r2SCAN+D3(BJ) predicts that C4Cl3CoO4Pb (R3) has a calculated band gap of 2.1 eV.

r²SCAN predicts that purple plague (AuAl2) (Fm-3m) (-1% uniaxial strain along [110]) has an average volume per atom of 18 Å3/atom. When unstrained AuAl2 (Fm-3m) is measured, the volume is 18.00 Å³/atom (diffraction).

HISS gives CaCuPd (Imma) a calculated band gap of 0.0 eV.

r²SCAN predicts that BiO6Sr2Ta (Amm2) has a calculated minimum direct band gap of 4.023 eV.

M08-HX predicts that BaBr6LaNa (P3) (ε_biax = +1% in the (0001) plane, all other strains zero) has a calculated minimum direct band gap of 7.097 eV.

vdW-DF gives selenium hexafluoride (Im-3m) (at 6 GPa) (remark: without LO-TO splitting) a top zone-centre optical mode of 658 cm⁻¹.

GGA-PBEsol gives BiFeO6SrTi (R3) (remark: not the ground state) a Hill-averaged shear modulus G_H of 54.21 GPa, a VRH Young's modulus of 141.8 GPa, an elastic stiffness coefficient c11 of 245.2 GPa, an elastic stiffness coefficient c12 of 116.4 GPa, an elastic stiffness coefficient c13 of 59.52 GPa and an elastic stiffness coefficient c33 of 177.4 GPa.

r²SCAN predicts that Co5Ru4 (I4/mmm) has a formation energy from the elements of 0.2 eV per atom.

GGA-PBEsol predicts that RuV7 (Im-3m) has a formation energy from the elements of -0.2 eV per atom.

HSE predicts that MnPt4Zn (P4/mmm) (remark: not the ground state) has a compression modulus of 205 GPa.

HSE gives Mg2O4SnZn (P2/m) (at 16 GPa) an average volume per atom of 10 Å3/atom.

optB88-vdW predicts that Sb8Se9 (R-3m) (remark: doubtful: it includes the strain energy of another functional's geometry) has a formation energy from the elements of -0.2 eV per atom.